Simulation summary

formula; space group; system; theory; remark; result; experiment
PtNiSi2; Pmc21; -3% biaxial strain in the (100) plane; SevenNet-l3i5 (machine-learned potential); -; "strain energy 14.94 meV per atom; half-trace of the in-plane stress tensor (compression negative) -5.806 GPa"; -
Bi2O2Se; I4/mmm, #139; -; PBEsol; -; K0 88 GPa; -
Ga2P2Sr; P63/mmc, #194; -; vdW-DF-C09; -; "G_VRH 45.39 GPa; Hill Young's modulus EH 110.3 GPa; C11 126.0 GPa; C12 34.14 GPa; C13 33.63 GPa; C33 125.1 GPa"; -
BaO2Zr; R3m, #160; under uniaxial strain of -1% in the [0001] direction; rev-vdW-DF2; doubtful; electronic DOS in a window of about ±0.2 eV centered on the Fermi energy 0.321 states/eV per atom; -
BiO6Pb2Ta; Amm2, #38; -; PBEsol; -; electron effective mass m* 0.52 m0; -
AgW2; Fmmm, #69; -; EAM (force field); -; atomic volume 16.8 Å³ per atom; -
CuS2Zn; P3m1, #156; -; PET-MAD-S 1.6 (machine-learned potential); -; atomic volume 18.5 Å³ per atom; -
dhcp Co; -; -; PBEsol; -; magnetization M 1.61 Bohr magnetons per atom; Co (close-packed cubic, Fm-3m): saturation moment per atom = 1.7 μB
AlGa4Sb5; I-4m2, #119; -; PET-MAD-S 1.6 (machine-learned potential); without LO-TO splitting; highest-frequency Γ mode without LO–TO splitting 327 cm⁻¹; -
Ga2PSb; R3m; -; PBEsol+D3; -; electronic DOS in a window of about ±0.2 eV centered on the Fermi energy 0.036 states/eV per atom; -
AsNb; I41md, #109; lattice parameters set to NbP values; PBEsol; -; K0 270 GPa; AsNb (tetragonal, I41md): bulk modulus = 179.6 GPa (powder, 300 K, high-pressure XRD)
CsCl-type CaCd; -; -; RPBE; -; "electronic DOS in a window of about ±0.2 eV centered on the Fermi energy 0.711 states/eV per atom; ⟨vF⟩ 6.804 10⁵ m/s"; -
BaCaO6Ti2; P4/mmm, #123; [110], [001] shear strain component = +2.25%; PBEsol; -; theoretical electronic band gap 1.74 eV; -
CaTiO3; R3m; -; r²SCAN+rVV10; -; theoretical smallest valence-to-conduction band gap at the same k-point 3.163 eV; CaTiO3 (orthorhombic perovskite, Pnma): smallest direct gap = 3.5 eV (Gamma-Gamma, approximate)
LaGeAs; I-4m2; -; PBEsol; doubtful: it includes the strain energy of another functional's geometry; enthalpy of formation -0.80 eV per atom; -
As4BaFe4Rb; Cmmm, #65; -; SevenNet-l3i5 (machine-learned potential); -; enthalpy of formation -0.45 eV per atom; -
K2NbO6Ta; P4/mmm, #123; -; PBE; doubtful: it includes the strain energy of another functional's geometry; ΔE relative to Pmm2 2.22 meV per atom; -
cubic Ge2In2O7; -; -; HSE06@PBE; -; theoretical smallest valence-to-conduction band gap at the same k-point 2.733 eV; Ge2In2O7 (C2/m): band gap = 4.43 eV
β-brass (CuZn); Pm-3m, #221; -; PBEsol; doubtful; "G_VRH 38.06 GPa; Hill Young's modulus EH 104.7 GPa; C11 147.0 GPa; Poisson's ratio νH in the Hill approximation 0.375"; "shear modulus = 36.9 GPa (298 K, Hill average of single-crystal elastic constants, ultrasonic), C11 = 127.9 GPa (beta-brass, single crystal, 298 K, ultrasonic pulsing), Poisson's ratio = 0.356 (298 K, adiabatic, Hill average of single-crystal elastic constants, ultrasonic); CuZn (bcc): Young's modulus = 98.067 GPa (polycrystal)"
Ga2Ge2Te5; P-3m1, #164; -; MS2; doubtful: it includes the strain energy of another functional's geometry; enthalpy of formation -0.13 eV per atom; -
Al6NbTa; P4/mmm, #123; (001) plane strained biaxially by +0.5%; RPBE; -; electronic DOS in a window of about ±0.2 eV centered on the Fermi energy 0.133 states/eV per atom; -
cubic BaO3Zr; Pm-3m, #221; under uniaxial strain of -1% in the [111] direction; HSE06@PBE; -; theoretical electronic band gap 4.91 eV; unstrained BaO3Zr (perovskite, Pm-3m): band gap = 5.0 eV (powder, optical spectroscopy)
CoGeNiSi; P21, #4; under uniaxial strain of +3.6% in the [010] direction; LDA; -; atomic volume 11.3 Å³ per atom; -
N5NbTi4; R-3m, #166; under uniaxial strain of +3% in the [0001] direction, other dimensions fixed; LDA; -; "mean nearest-neighbour (NN) spacing 2.118 Å; shortest Ti nearest-neighbour distance 2.101 Å; distance from titanium to the furthest atom in its first coordination sphere 2.117 Å"; -
Al4NiPt3; R3, #146; (0001) plane strained biaxially by +1.2%; PBEsol; -; atomic volume 14.1 Å³ per atom; -
BaO6PbSnZr; Pmm2, #25; -; r2SCAN; -; theoretical electronic band gap 3.70 eV; -
Ag3Li; P63/mmc, #194; (0001) plane strained biaxially by +1%; PET-OMat-S (machine-learned potential); -; "strain energy 1.146 meV per atom; half-trace of the in-plane stress tensor (compression negative) 1.014 GPa"; -
CoNi3Pd2; C2, #5; -; MACE-MPA-0 (machine-learned potential); -; K0 184 GPa; -
BaO6SrTi2; R3m, #160; -; PBE; -; atomic volume 12.9 Å³ per atom; -
CdS2SeZn2; I-4m2, #119; under uniaxial strain of +1% in the [100] direction; PBEsol; doubtful; "orientationally averaged electronic relative permittivity εr,∞ 6.700; orientationally averaged refractive index in the long-wavelength limit 2.588"; -
Fe4SrZr; F-43m, #216; -; PBE; -; highest spin moment of any atom 2.325 μB; -
Ge6Si3Sn5; R3m, #160; -; GFN1-xTB (tight binding); -; "C44 18.17 GPa; Poisson's ratio νH in the Hill approximation 0.364; Vickers hardness (empirical model) 2.828 GPa; longitudinal acoustic velocity (polycrystalline average) 4.213 km/s; polycrystalline transverse sound velocity 1.945 km/s; elastic Debye temperature θD 218.3 K"; -